Simulation summary

Zn$_\text{Mo}$ in epsilon-MoO$_{3}$ (25% Zn-doped) was studied in TASK, where its net spin moment of the cell equals 4 μB and its largest spin moment on one atom equals 1.539 μB.
A (11-20) film of CuSr (~8 Å thick, outermost Cu replaced by Ag) was studied in DFT-PBEsol, where its work function equals 3.07 eV.
Within DFT (r2SCAN), the (010) surface of TaNbCo2 (space group P21/m) (5.9 Å film) is found to have a work function of 4.42 eV.
In$_\text{Ag}$ in tetragonal Ag$_{4}$MgY$_{3}$ (space group P4/mmm, tetragonal) (1 out of 16) was studied in DFT (r2SCAN), where its substitution energy equals -0.61 eV.
The (001) surface of MgMnF4 (space group C2/c) (3.6 Å film) was studied in HISS, where its largest spin moment on one atom equals 4.473 μB.
Ti5MoSi4 (space group P4/m) was studied in DFT (r2SCAN), where its energy of formation equals -0.79 eV per atom.
monoclinic Al$_{4}$AsGaP$_{2}$Sb$_{2}$ (space group C2, monoclinic) was studied in DFT-PBEsol, where its hole mass (harmonic mean over directions) equals 0.233 m_e and its energy of mixing from GaAl4P2As3 and GaAl4P2Sb3 in the Imm2 structure equals 11.14 meV/atom.
Within DFT (r2SCAN), neutral Va$_\text{Ru}$ in cubic NiRuY$_{2}$ (space group Fm$\bar{3}$m, cubic) (32 atoms per supercell) is found to have a density of states within about 0.4 eV of the Fermi level of 0.576 states/eV per atom.
Se$_\text{S}$ (site 2 of 3) in monoclinic Hf$_{3}$S$_{8}$Sr$_{2}$ (space group C2/m, monoclinic) (1 out of 16) was studied in hybrid DFT (HSE06), where its substitution energy equals 0.37 eV.
Within r2SCAN+rVV10+SOC, trigonal Ag$_{2}$Al$_{5}$Cu$_{5}$ (space group P3m1, trigonal) is found to have a density of states within about 0.4 eV of the Fermi level of 0.309 states/eV per atom.
orthorhombic AgCuF$_{3}$ (space group Pnma, orthorhombic) was studied in PBEsol+DMFT, where its largest lasting moment of a d shell in the paramagnet equals 0.962 μB and its largest instantaneous moment of a d shell equals 0.982 μB.
Within DFT (r2SCAN), N$_\text{S}$ (site 4 of 4) in monoclinic GaIn$_{3}$S$_{4}$Te$_{2}$ (space group Cm, monoclinic) (1 out of 12) is found to have a density of states within about 0.4 eV of the Fermi level of 0.138 states/eV per atom.
BaAgCuSeS (space group C2/m) was studied in hybrid DFT (HSE06), where its energy of formation equals -1.04 eV per atom.
Within HSE06+D3(BJ), monoclinic CSSeTa$_{2}$ (space group P2/m, monoclinic) is found to have a calculated band gap of 0.00 eV.
hexagonal C$_{3}$Hf$_{2}$SiW$_{2}$ (space group P6$_{3}$/mmc, hexagonal) was studied in DFT-PBEsol, where its density of states within about 0.4 eV of the Fermi level equals 0.351 states/eV per atom, its shear modulus (Hill average) equals 148.9 GPa, its Young's modulus (Hill average) equals 372.1 GPa, its elastic constant C11 equals 429.9 GPa, its elastic constant C12 equals 152.3 GPa and its elastic constant C13 equals 168.3 GPa.
Within DFT-PBEsol, Au8Ag2InSn (space group C2/m) is found to have a density of states within about 0.4 eV of the Fermi level of 0.281 states/eV per atom and an energy of mixing from Au4AgIn and Au4AgSn in the C2/m structure of 1.016 meV/atom.
P$_\text{N}$ (5-fold site) in low-pressure BMg$_{3}$N$_{3}$ (1 out of 24) was studied in DFT (r2SCAN), where its calculated widest gap near the Fermi level equals 1.076 eV and its calculated gap between filled and empty levels equals 1.076 eV.
Within r2SCAN+D3(BJ), monoclinic Na$_{2}$ScSe$_{4}$Y (space group P2/m, monoclinic) is found to have a calculated widest gap near the Fermi level of 1.834 eV and a calculated gap between filled and empty levels of 1.834 eV.
Within DFT-PBEsol, hexagonal AlCo$_{3}$Sc$_{2}$ (space group P6$_{3}$/mmc, hexagonal) is found to have a bulk modulus of 150 GPa.
The (100) surface of Mo2RuNi (space group I4/mmm) (5.7 Å film) was studied in hybrid DFT (HSE06) (remark: doubtful: it includes the strain energy of another functional's geometry), where its surface energy equals 3.21 J/m².
triclinic Ag$_{2}$BiF$_{8}$Sr (space group P$\bar{1}$, triclinic) was studied in hybrid DFT (HSE06), where its density of states within about 0.4 eV of the Fermi level equals 0.387 states/eV per atom.
Al$_\text{Pb}$ (site 2 of 2) in rhombohedral O$_{6}$Pb$_{2}$SnTi (space group R3, rhombohedral) (1 out of 8) was studied in DFT (r2SCAN), where its net spin moment of the cell equals 1 μB and its largest spin moment on one atom equals 0.236 μB.
rhombohedral Al$_{2}$B$_{4}$N$_{5}$P (space group R3, rhombohedral) was studied in GW (G0W0 from r2SCAN), where its calculated band gap equals 2.89 eV.
stannite Cu$_{2}$GeS$_{4}$Zn (space group I$\bar{4}$2m, tetragonal) was studied in hybrid DFT (HSE06), where its calculated widest gap near the Fermi level equals 1.697 eV and its calculated gap between filled and empty levels equals 1.697 eV. Measurements on it find a band gap of 2.25 eV (stannite, 300 K, direct).
damiaoite (In$_{2}$Pt) was studied in PET-OMat-S (machine-learned potential), where its volume equals 22.5 Å³ per atom. As measured, it has a volume of 21.48 Å³/atom (diffraction).
Within PET-OMat-S (machine-learned potential), orthorhombic Fe$_{2}$Ir (space group Cmcm, orthorhombic) (remark: not the ground state; without LO-TO splitting) is found to have a top optical phonon of 272 cm⁻¹.
Within DFT (r2SCAN), the (11-20) surface of Ru2Rh2Co3 (space group R3m) (5.2 Å film) (remark: doubtful) is found to have a mean distance to the nearest neighbour of 2.434 Å, a distance between the film's outermost nuclei of 3.903 Å and a shortest distance between two atoms of 2.311 Å.
A (111) film of K2TcCl6 (about 11 Å thick) was studied in DFT (r2SCAN), where its density of states within about 0.2 eV of the Fermi level equals 1.366 states/eV per atom.
triclinic Hg$_{2}$S$_{7}$SeZn$_{6}$ (space group P1, triclinic) (intermediate pair configuration) was studied in MACE-MPA-0 (machine-learned potential), where its interaction energy of the pair (negative for attraction) equals 0.128 eV.
The (100) face of tetragonal B$_{2}$BaIrRh (space group I$\bar{4}$m2, tetragonal) (3.9 Å thick film) was studied in hybrid DFT (HSE06) (remark: doubtful: it includes the strain energy of another functional's geometry), where its surface energy equals 1.54 J/m².
Within r2SCAN0, Ge$_\text{Sn}$ in orthorhombic CdK$_{2}$Sn (space group Cmcm, orthorhombic) (1 out of 8) is found to have a calculated widest gap near the Fermi level of 0.983 eV and a calculated gap between filled and empty levels of 0.983 eV.
Within hybrid DFT (HSE06), Zn2SnSe2S2 (space group P2) is found to have an onset of strong absorption (10 per μm) of 3.262 eV, a reflectance at 589 nm of 19.87 %, a refractive index at 589 nm of 2.604, an extinction coefficient at 589 nm of 0.101, a refractive index at 193 nm of 2.538 and an extinction coefficient at 193 nm of 1.859.